Formula  Symmetry  measured  Functional  Remark  Result
L21 Co2FeGa  -  volume 11.80 Å³/atom (diffraction)  vdW-DF-cx  -  mean atomic volume 11 Å^3/atom
beta-NaFeO2-type zinc germanium nitride  -  -  r²SCANh  -  enthalpy of formation -0.4 eV per atom
zinc-blende ZnS  -  C44 46.2 GPa (cubic ZnS structure)  BLYP  -  second-order elastic constant C33 88.2 GPa; second-order elastic constant C44 44.3 GPa; second-order elastic constant C66 44.3 GPa
zircon-type dysprosium vanadate  -  a = 7.135, c = 6.288 Å (diffraction)  optB86b-vdW  -  a-axis length 7.136 angstrom; c 6.280 angstrom
tetragonal SrCu2O2  I41/amd, No. 141  -  BLYP  -  mean atomic volume 16 Å^3/atom
B33 ZrNi  -  Debye temperature 270 K (CrB type)  r²SCAN+D4  -  longitudinal sound velocity 5.15 km s⁻¹; S-wave velocity VS 2.27 km s⁻¹; Debye temperature θD 293 K
HoIr2  Fd-3m  -  DFT (LDA)  -  enthalpy of formation -0.8 eV per atom
B1 silver chloride  -  smallest direct gap 5.1 eV (roughly, at an unstated temperature, from the absorption edge)  BLYP  -  calculated min. direct gap 2.70 eV
Mg3Sb2  P-3m1  -  DFT (r2SCAN)  -  crystal cohesive energy 2.54 eV per atom
iron aluminate spinel  -  -  HSEsol  -  calculated min. direct gap 3.53 eV
rhombohedral bismuth(III) selenide  -  -  vdW-DF2  -  second-order elastic constant C33 27.3 GPa; second-order elastic constant C44 12.1 GPa; second-order elastic constant C66 23.9 GPa
zircon-type lutetium orthovanadate  I41/amd, No. 141  volume 12.80 Å³/atom (298 K, diffraction)  BLYP  -  mean atomic volume 13 Å^3/atom
orthorhombic bixbyite manganese sesquioxide  -  ordered moment 3.3 μB (for Mn, 2 K, neutron powder diffraction)  BLYP  -  m_spin(Mn) 3.20 μB
tetragonal SrMg3SiN4  I41/a, No. 88  a = 11.495, c = 13.512 Å (293 K, diffraction)  r²SCAN+D4  -  a-axis length 11.485 angstrom; c 13.510 angstrom
double perovskite Ca2AlNbO6  -  -  DFT-PBE  -  mean atomic volume 11 Å^3/atom
HoAu2  I4/mmm  volume 20.15 Å³/atom (diffraction)  r²SCANh  -  mean atomic volume 20 Å^3/atom
Ag5IO6  R-3c  volume 13.63 Å³/atom (diffraction)  r²SCAN+D4  -  mean atomic volume 13 Å^3/atom
paraelectric antimony sulfoiodide  -  SbSI (phase not stated): refractive index 3.63 (single crystal, at 633 nm, middle principal value)  DFT (LDA)  of the electrons alone, at long wavelengths  refractive index n 3.48; birefringence Δn 0.864
ThCr2Si2-type BaPd2As2  I4/mmm  -  rVV10  -  mean atomic volume 22 Å^3/atom
Ti3O5(OH)2  C2/m  Ti3O5(OH)2 (layered trititanate, C2/m): band gap 3.65 eV (nanostructure, UV-vis diffuse reflectance)  r²SCAN0  -  calculated min. direct gap 6.07 eV
alpha-copper indium diselenide  -  bulk modulus 72 GPa (X-ray diffraction in a diamond anvil cell)  r²SCAN+D3  -  incompressibility 64 GPa
diamond-cubic Ge  Fd-3m  zone-centre TO phonon 9.02 THz (diamond), zone-centre LO phonon 300 cm⁻¹ (diamond, degenerate with TO)  DFT (r2SCAN)  from a repeat of the vibrations alone  νTO(Γ) 298 1/cm; LO phonon frequency at Γ 298 1/cm
KOs2O6  Fd-3m  -  PBE0  -  enthalpy of formation -1.1 eV per atom
cubic NiO (nickel(II) oxide)  Fm-3m, No. 225  ordered moment 1.8 μB (for Ni, neutron diffraction)  vdW-DF3-opt2  -  m_spin(Ni) 1.31 μB